Task: estimate the PET-OMat-S (machine-learned potential) result for D019 Ti3Sn.
Answer: volume 18.0 Å^3/atom

Q: What does DFT-PBEsol give for Pt2In3 in P-3m1, trigonal (-1.5% uniaxial strain along [0001])?
A: The volume is 19.7 Å^3/atom.

Q: What does MACE-MPA-0 (machine-learned potential) give for ScAu6Zn in Cm, monoclinic?
A: The volume is 17.8 Å^3/atom.

Q: What does DFT-r2SCAN give for ScTaCo in P4/nbm, tetragonal?
A: The volume is 16.6 Å^3/atom.

Task: estimate the rev-vdW-DF2 result for PbInN in P4/nmm, tetragonal.
Answer: volume 20.5 Å^3/atom

Q: What does SevenNet-l3i5 (machine-learned potential) give for BaTiS4 in C2/c, monoclinic?
A: The volume is 28.5 Å^3/atom.

Q: What does DFT-PBEsol give for Ba2PbTe3 in P-3m1, trigonal (-1% biaxial strain in the (0001) plane)?
A: The volume is 38.6 Å^3/atom.

Q: What does DFT-PBEsol give for PtCu3Al3 in R3m?
A: The volume is 13.6 Å^3/atom.

Task: estimate the DFT (LDA) result for MnCoB2 in Pmc21, orthorhombic (at 4 GPa) (remark: doubtful).
Answer: volume 7.4 Å^3/atom

Q: What does rVV10 give for SiS in Cmc21 (+1.5% uniaxial strain along [100])?
A: The volume is 22.5 Å^3/atom.

Task: estimate the PET-OMat-S (machine-learned potential) result for Pt7Cu in Fm-3m, cubic (+1% biaxial strain in the (001) plane).
Answer: volume 15.2 Å^3/atom
In experiments on unstrained Pt7Cu (Fm-3m), the volume is 14.77 Å³/atom (diffraction).

Task: estimate the MACE-MPA-0+D3(BJ) (machine-learned potential) result for BeCuGaSe3 in Cc, monoclinic.
Answer: volume 20.0 Å^3/atom

Q: What does CHGNet 0.3.0 (machine-learned potential) give for Ni2C in Pnnm?
A: The volume is 9.6 Å^3/atom.

Task: estimate the PET-OMat-S (machine-learned potential) result for LaPtNiIn2 in P4/nmm, tetragonal.
Answer: volume 22.2 Å^3/atom

Task: estimate the DFT-PBEsol result for Ba2CaAs2 in Cmc21, orthorhombic.
Answer: volume 34.7 Å^3/atom

Task: estimate the SevenNet-l3i5 (machine-learned potential) result for Hf2Mn3Fe in R-3m, rhombohedral (+0.75% biaxial strain in the (10-10) plane).
Answer: volume 14.4 Å^3/atom